When RhAgCs2Cl6 (No. 225) is calculated with GGA-PBEsol, the effective mass of electrons is 0.41 m_e.
When BiAuOTe (No. 67) (under an applied pressure of 1.5 GPa) is calculated with r²SCAN (remark: without LO-TO splitting), the maximum zone-center phonon frequency (no LO-TO splitting) is 375 1/cm.
We ran Stillinger-Weber (force field) on Cd2HgSSe2 (No. 156) (remark: without LO-TO splitting) and found that its maximum zone-center phonon frequency (no LO-TO splitting) is 360 1/cm.
When SnK2TeO6 (No. 146) is calculated with GGA-PBEsol (remark: doubtful), the mh* (harmonic average over directions) is 5.320 m_e.
When GeSn8C (No. 160) is calculated with HSE, the V/N is 30.0 Å3/atom.
When BeO (No. 176) (under an applied pressure of 1.5 GPa) is calculated with Tersoff (force field), the V/N is 9.3 Å3/atom. When BeO (P63mc) at ambient pressure is measured, the volume is 6.90 Å³/atom (diffraction).
When CsCl-type AlNi (ε_[110] = -1%, uniaxial) is calculated with EAM (force field), the elastic strain energy is 0.564 meV atom⁻¹ and the uniaxial stress (+ tensile, − compressive) is -1.578 GPa.
We ran RPA@r2SCAN on WTa2CO2 (No. 38) and found that its enthalpy of formation is -0.98 eV atom⁻¹.
When TiSe2 (No. 186) is calculated with PBEsol+DMFT, the maximum long-time d-shell magnetic moment in the paramagnetic phase is 0.000 μ_B, the instantaneous d-shell moment (maximum over sites) is 1.467 μ_B and the ratio of the quasiparticle effective mass to the band mass is 1.104.
When AgBaSeF (No. 129) (ε_[100] = +2%, uniaxial) is calculated with r²SCAN (remark: without LO-TO splitting), the maximum zone-center phonon frequency (no LO-TO splitting) is 264 1/cm.
When CsKAs2O4 (C2) is calculated with r²SCAN, the calculated min. direct gap is 3.173 eV.
When Mo3RuC2N2 (No. 164) is calculated with optB88-vdW (remark: doubtful: it includes the strain energy of another functional's geometry), the enthalpy of formation is -0.24 eV atom⁻¹.
We ran HSE on PbSnSSe (R3m) (+1.6% uniaxial strain along [1-100]) and found that its calculated min. direct gap is 0.466 eV.
We ran DFT-LDA on Al3PAs2 (No. 119) (biaxial ε∥ = +0.8%, (110) plane) and found that its elastic strain energy is 0.990 meV atom⁻¹ and its average in-plane stress (tensile positive) is 0.919 GPa.
We ran rVV10 on beta-GaSe (P63/mmc) (+2% biaxial strain in the (10-10) plane) and found that its elastic strain energy is 3.978 meV atom⁻¹ and its average in-plane stress (tensile positive) is 1.173 GPa.
We ran r2SCAN+SOC on MoHfGe (No. 62) (biaxial ε∥ = +4.5%, (100) plane) and found that its near-Fermi-level density of states (DOS, window half-width ≈ 0.4 eV) is 0.452 states/eV per atom.